Simulation summary

PBEsol+SOC gives MgO3V (Cmcm) (+2.4% biaxial strain in the (100) plane) a magnetic moment of 0.20 μB/atom.
PBEsol predicts that BaIrF6 (R-3m) (-3% uniaxial strain along [11-20]) has a magnetic moment of 0.12 μB/atom.
r2SCAN-L gives Cl12ReTe2 (P-1) (-1.2% uniaxial strain along [001]) a magnetic moment of 0.20 μB/atom.
LDA predicts that MnN (manganese mononitride) (I4/mmm) (+2% biaxial strain in the (001) plane) has a magnetic moment of 0.00 μB/atom.
mBEEF gives CrNi9Sc2 (P4/mmm) (remark: doubtful: the run may have ended in a false, metastable or unconverged electronic or spin state) a magnetic moment of 0.18 μB/atom.
LDA predicts that Cu6O8Si (F-43m) has a magnetic moment of 0.00 μB/atom.
r2SCAN+rVV10 gives Fe3Sn (Pm-3n) a magnetic moment of 2.03 μB/atom. In experiments on Fe3Sn (P63/mmc), the net moment is 1.7 μB/atom (at 2 K, by SQUID magnetometry, on a single crystal).
HSE06 predicts that Co2Mg3 (P-3m1) has a magnetic moment of 0.62 μB/atom.
HSE06 gives F6FeRb (R-3m) (spins 120° spiral) a magnetic moment of 0.00 μB/atom.
rev-vdW-DF2 gives Hf3Se8V (R-3m) (remark: doubtful) a magnetic moment of 0.10 μB/atom.
r²SCAN gives FeMnSi2Y (F222) (at 3 GPa) a magnetic moment of 0.64 μB/atom.
PBEsol predicts that As2Co5Y2 (P4/mmm) (on the lattice of Y2Co5P2) has a magnetic moment of 0.07 μB/atom.
r²SCAN gives CaF6Mn (C2/m) a magnetic moment of 0.38 μB/atom.
PBEsol predicts that V3NiCo4Si4 (Pm) has a magnetic moment of 0.11 μB/atom.
LDA predicts that Ag3IrNiPt2 (Cm) has a magnetic moment of 0.15 μB/atom.
vdW-DF-cx predicts that CoCu3Sc4 (P4/mmm) has a magnetic moment of 0.03 μB/atom.